Simulation summary

1. WPtAgAl (F-43m): DFT-HSE06 density of states within about 0.2 eV of the Fermi energy 0.888 states/eV per atom, average electron speed at the Fermi level 2.603 10⁵ m/s
2. Na3Ta2NbO9 (Cmmm): SevenNet-l3i5 (machine-learned potential) GH 100.1 GPa, E_Hill 255.2 GPa, Poisson's ratio (Voigt–Reuss–Hill average) 0.275, polycrystalline longitudinal sound velocity 7.446 km s⁻¹, transverse wave speed cT in a polycrystalline solid 4.150 km s⁻¹, Debye temperature from elastic wave velocities 589.4 K
3. SrLa2CSn (P4/mmm): DFT-PBEsol calculated electronic band gap 0.00 eV
4. Ti5Rh4Al (P4/mmm): DFT-HSE06 formation enthalpy -0.76 eV/atom
5. wurtzite-derived ZnSiN2, biaxial ε∥ = +1%, (001) plane: DFT-HSE06 calculated electronic band gap 4.71 eV
6. MnTe2 (P-3m1): DFT (LDA) density of states within about 0.2 eV of the Fermi energy 0.774 states/eV per atom, average electron speed at the Fermi level 3.215 10⁵ m/s, spin polarisation in the vicinity of the Fermi level -51.08 %, maximum site-projected spin moment 2.259 Bohr magnetons, GH 19.71 GPa, E_Hill 51.53 GPa [measured: MnTe2 (Pa-3): ordered moment = 4.28 μB (for Mn, 4 K, neutron diffraction)]
7. AlSbSiS (P3m1): HSE06+D3(BJ) conduction-band effective mass 0.41 m₀
8. RuNi2Ag (R-3m): DFT (LDA) (remark: doubtful: it includes the strain energy of another functional's geometry) formation enthalpy 0.22 eV/atom